When GaTlSeTe (space group P4mm, tetragonal) (at 2 GPa) is calculated with GGA-PBEsol (remark: doubtful), the cell parameter a is 3.412 angstrom, the c is 8.239 angstrom, the ρ is 8.319 g/cc, the average nearest-neighbour interatomic distance is 3.011 angstrom, the shortest Se–neighbor distance in the first coordination shell is 2.701 angstrom and the largest Se–ligand distance in the first coordination shell is 2.701 angstrom.
As measured, MnSe2O6 (P21/c) has a = 5.061, b = 6.66 Å (single crystal, single-crystal X-ray diffraction, on the paper's own axes). We ran r²SCAN on MnSe2O6 (space group P2_1/c, monoclinic) and found that its cell parameter a is 5.075 angstrom, its b is 6.776 angstrom, its c is 8.808 angstrom, its ρ is 4.098 g/cc, its average nearest-neighbour interatomic distance is 1.742 angstrom and its conventional-cell β is 124.3 degrees.
We ran GGA-PBE on Zn2Mg6CN (space group P4/mmm, tetragonal) and found that its cell parameter a is 4.350 angstrom, its c is 8.710 angstrom, its ρ is 3.049 g/cc, its average nearest-neighbour interatomic distance is 2.339 angstrom, its shortest N–neighbor distance in the first coordination shell is 2.148 angstrom and its largest N–ligand distance in the first coordination shell is 2.175 angstrom.
When Hg4Fe9Sm (space group I4/mcm, tetragonal) is calculated with GGA-PBE, the cell parameter a is 8.647 angstrom and the c is 12.25 angstrom.
We ran PBE+U on Ba2Sr2Co3F14 (space group P-62m) and found that its cell parameter a is 7.111 angstrom and its c is 7.216 angstrom.
We ran r²SCAN on a sheet of ScTeCl (-1% uniaxial strain along a shortest lattice vector) and found that its cell parameter a is 4.434 angstrom, its average nearest-neighbour interatomic distance is 2.453 angstrom, its thickness excluding van der Waals radii is 5.932 angstrom, its shortest Sc–neighbor distance in the first coordination shell is 2.264 angstrom, its largest Sc–ligand distance in the first coordination shell is 2.264 angstrom and its in-plane transverse strain is 0.732 %.
We ran r²SCAN on ordered Ge0.0625Si0.9375 (space group Amm2, orthorhombic) ((010) biaxial strain, ε = +1.5%) and found that its cell parameter a is 7.833 angstrom, its b is 7.661 angstrom, its c is 11.06 angstrom, its ρ is 2.472 g/cc, its average nearest-neighbour interatomic distance is 2.366 angstrom and its shortest Ge–neighbor distance in the first coordination shell is 2.402 angstrom.
As measured, unstrained HfO2 (phase not stated) has a density of 10.01 g/cm³. When t-HfO2 (-2% axial strain in the [001] direction) is calculated with GGA-PBEsol, the cell parameter a is 3.573 angstrom, the c is 5.041 angstrom, the ρ is 10.86 g/cc, the average nearest-neighbour interatomic distance is 2.076 angstrom, the shortest Hf–neighbor distance in the first coordination shell is 2.076 angstrom and the largest Hf–ligand distance in the first coordination shell is 2.309 angstrom.
Experimentally, Cu2SrB2O6 (I4/mcm) has a = 9.001, c = 6.655 Å (diffraction). Experimentally, Cu2SrB2O6 (tetragonal, I-42m) has a density of 4.1 g/cm³. When Cu2SrB2O6 (space group I4/mcm, tetragonal) is calculated with GGA-PBE (remark: not the ground state), the cell parameter a is 9.107 angstrom, the c is 6.882 angstrom, the ρ is 3.868 g/cc, the average nearest-neighbour interatomic distance is 1.600 angstrom, the shortest Cu–neighbor distance in the first coordination shell is 1.946 angstrom and the largest Cu–ligand distance in the first coordination shell is 1.970 angstrom.
When Mo4SSe5Te2 (space group P3m1, trigonal) ((0001) biaxial strain, ε = +1.6%) is calculated with PBE+D3(BJ), the cell parameter a is 3.364 angstrom, the c is 25.54 angstrom, the ρ is 7.072 g/cc, the average nearest-neighbour interatomic distance is 2.550 angstrom, the shortest Mo–neighbor distance in the first coordination shell is 2.431 angstrom and the largest Mo–ligand distance in the first coordination shell is 2.710 angstrom.
When NbTaAsP (space group Imm2, orthorhombic) ((001) biaxial strain, ε = -1.5%) is calculated with r²SCAN, the cell parameter a is 3.326 angstrom, the b is 3.352 angstrom, the c is 11.78 angstrom, the ρ is 9.608 g/cc, the average nearest-neighbour interatomic distance is 2.541 angstrom and the shortest Nb–neighbor distance in the first coordination shell is 2.541 angstrom.
When Fe2ScBaO5 (space group P4/nmm, tetragonal) is calculated with PBE+U, the cell parameter a is 5.492 angstrom and the c is 7.680 angstrom.
We ran GGA-PBE on NbTiCaBaO6 (space group P4mm, tetragonal) (at 15 GPa) and found that its cell parameter a is 3.925 angstrom, its c is 7.828 angstrom, its ρ is 5.704 g/cc, its average nearest-neighbour interatomic distance is 2.087 angstrom, its shortest Ba–neighbor distance in the first coordination shell is 2.775 angstrom and its largest Ba–ligand distance in the first coordination shell is 2.869 angstrom.
In experiments on NbAs2 (monoclinic, C2/m), the density is 7.41 g/cm³. When NbAs2 (space group I4/mmm, tetragonal) is calculated with GGA-PBEsol, the cell parameter a is 3.398 angstrom, the c is 8.472 angstrom, the ρ is 8.240 g/cc and the average nearest-neighbour interatomic distance is 2.751 angstrom.
We ran LDA on CdPbSeTe (space group P3m1, trigonal) and found that its cell parameter a is 4.300 angstrom, its c is 8.530 angstrom, its ρ is 6.396 g/cc and its average nearest-neighbour interatomic distance is 2.766 angstrom.
When TaNb3O8 (space group C2/m) (-1% uniaxial strain along [100]) is calculated with GGA-PBE, the cell parameter a is 9.837 angstrom, the b is 5.840 angstrom, the c is 4.995 angstrom, the ρ is 6.801 g/cc, the average nearest-neighbour interatomic distance is 2.026 angstrom and the shortest O–neighbor distance in the first coordination shell is 2.015 angstrom.